Computed values

HfTi3N4 (hafnium titanium nitride) (P4/mmm), -0.5% equibiaxial strain in (001) by PBE => volume 10.2 Å³/atom
WMoO6 (tungsten molybdenum oxide) (Amm2), +2% equibiaxial strain in (001) by CHGNet 0.3.0 (machine-learned potential) => volume 14.9 Å³/atom
MgZn3O4 (magnesium zinc oxide) (P3m1), +3% equibiaxial strain in (0001) by rigid-ion Morse (force field) => volume 11.7 Å³/atom
Co9PtNi2 intermetallic (P4/mmm) by EAM (force field) => volume 11.3 Å³/atom
Ta3WMo2 (Amm2) by PBEsol => volume 16.4 Å³/atom
CuCo4InS8 (copper cobalt indium sulfide) (F-43m), external pressure of 4 GPa by PET-OMAD-S (machine-learned potential) => volume 15.2 Å³/atom
Pb2NbZrO6 (lead niobium zirconium oxide) (P4/mmm) by MACE-MPA-0 (machine-learned potential) => volume 14.4 Å³/atom
senarmontite (antimony trioxide) by r2SCAN+D3(BJ) => volume 16.9 Å³/atom; vs measured: volume 17.10 Å³/atom (diffraction)